PET-OMat-S (machine-learned potential) gives TiSi (titanium silicide) [Cmmm] (+4.5% biaxial strain in the (010) plane) a volume per atom of 14.7 Å^3/atom.

GGA-PBEsol gives BaHfSi3O9 [P-6c2] a volume per atom of 14.2 Å^3/atom. Measurements on BaHfSi3O9 (P-6c2) find a volume of 14.20 Å³/atom (diffraction).